1. monoclinic ordered BiSbSe1.5Te1.5 [No. 6]: PET-MAD-S 1.6+D3(BJ) (machine-learned potential) average volume per atom 30.9 Å^3/atom
2. hexagonal MnTe [No. 194], at 1 GPa: PBEsol average volume per atom 21.0 Å^3/atom; vs observed: MnTe (P63/mmc) at ambient pressure: volume = 25.25 Å³/atom (diffraction)
3. orthorhombic BiTaO4 [No. 65]: MACE-MPA-0 (machine-learned potential) average volume per atom 14.6 Å^3/atom; vs observed: BiTaO4 (Pnna): volume = 13.72 Å³/atom (diffraction)
4. hexagonal ZrWO2 [No. 174], at 4 GPa: MACE-MPA-0 (machine-learned potential) (remark: doubtful: it relaxed to a cell whose proportions differ from the given one's by over 8%) average volume per atom 12.4 Å^3/atom